Computed values

Task: estimate the PET-OMat-S (machine-learned potential) result for anosovite-type tantalum(V) nitride (+1.6% biaxial strain parallel to (001), zero out-of-plane strain).
Answer: strain energy 11.67 meV atom⁻¹ and average in-plane stress (σxx + σyy)/2 (tensile > 0) 8.611 GPa

Task: estimate the PBE result for MnNiZn2Te4 (manganese nickel zinc telluride) [Pmm2, #25] (remark: doubtful).
Answer: cell volume per atom 28.3 Å3/atom

Task: estimate the MACE-MPA-0 (machine-learned potential) result for Pb2HfNbO6 [P4/mmm] (remark: without LO-TO splitting).
Answer: highest phonon wavenumber at q = 0 (without LO–TO splitting) 628 cm-1

In the lab, MgSc2S4 (Fd-3m) shows a volume of 21.43 Å³/atom (diffraction).
Q: What does PBEsol give for spinel magnesium scandium sulfide (I-42d before relaxation)?
A: The cell volume per atom is 21.1 Å3/atom.

Task: estimate the PBEsol result for Ba3Sn2TiO9 (barium tin titanium oxide) [P4/mmm, #123].
Answer: cell volume per atom 13.5 Å3/atom

Task: estimate the LDA result for AlGaN2 (aluminum gallium nitride) [P3m1, #156] (-1.5% [1-100] uniaxial strain, lateral dimensions fixed).
Answer: electron band mass 0.25 mₑ

Task: estimate the PBE result for intermetallic Ni7Al2Ga2 [P-6m2, #187] (-1% (0001) biaxial strain).
Answer: a-axis lattice constant 3.969 Å, cell parameter along the c axis 9.902 Å, density 7.428 g/cm^3, average nearest-neighbor distance 2.369 Å, minimum distance from Ni to its nearest neighbors 2.291 Å and longest Ni bond length in the first coordination shell 2.690 Å

Q: What does PBE give for CrNbCN [P4/mmm, #123] (using the TiNbCN cell parameters)?
A: The unscreened plasma frequency along c is 5.334 eV, the ⟨ρλ⟩ (orientational average) is 10.27 10⁻¹⁶ Ω m², the in-plane ρλ product is 9.797 10⁻¹⁶ Ω m² and the out-of-plane (c-axis) ρλ product is 11.36 10⁻¹⁶ Ω m².

Q: What does PBE+D3(BJ) give for Bi4SSeTe4 [C2/m, #12] (at p = 4 GPa)?
A: The a-axis lattice constant is 19.18 Å, the lattice parameter b is 4.174 Å, the cell parameter along the c axis is 7.226 Å, the density is 8.435 g/cm^3 and the average nearest-neighbor distance is 2.975 Å.

Q: What does r2SCAN+rVV10 give for In2TaNb3Ge4Sb2 [I4mm, #107]?
A: The theoretical band-gap energy is 0.00 eV.

Q: What does PBE give for Pb5ZnS4Se2 [C2/m, #12]?
A: The cell volume per atom is 27.5 Å3/atom.

Q: What does WC give for Cs2AuTiF6 (cesium gold titanium fluoride) [Fm-3m, #225] (at p = 3 GPa)?
A: The theoretical band-gap energy is 0.00 eV.